DFT results

| formula | symmetry | system | method | computed band gap [eV] | experiment |
|---|---|---|---|---|---|
| tetragonal Br4Cd3F2 | I4/mmm | at 1.5 GPa | PBE | 1.9 | - |
| rhombohedral potassium hexafluoroarsenate | - | - | LDA | 4.7 | - |
| Ga2AlAs3 | Imm2 | on the lattice of Ga2AlP3 | HSE06@PBE | 1.9 | - |
| trigonal MoS2Te2W | P3m1 | +1.6% uniaxial strain along [1-100] | GW (G₀W₀@PBE) | 0.6 | - |
| monoclinic NbO8Ti3 | P2/m | +2% biaxial strain in the (010) plane, other dimensions held | PBE | 0.0 | - |
| tetragonal lithium tantalate | P4/mbm | - | rev-vdW-DF2 | 2.5 | LiTaO3 (R3c): band gap = 4.53 eV (powder, diffuse reflectance) |
| HfTi3Si4 | Pmn21 | Pmn21 order with 40% unlike pairs | PBE | 0.0 | - |
| Ge2SbAlSe5 | P3m1 | at 1 GPa | LDA | 0.2 | - |